How well do first-principles methods describe Zn(HSeO3)2·2H2O (P21/c)?

### Density
| source | value | notes |
|---|---|---|
| r2SCAN+rVV10 | 3.43 g/cm³ | calculated |
| experiment | 3.212 g/cm³ | directly measured density |
| experiment | 3.271 g/cm³ | calculated from lattice parameters, X-ray |

### Volume
| source | value | notes |
|---|---|---|
| r2SCAN+rVV10 | 10.17 Å³/atom | calculated |
| experiment | 10.73 Å³/atom | diffraction |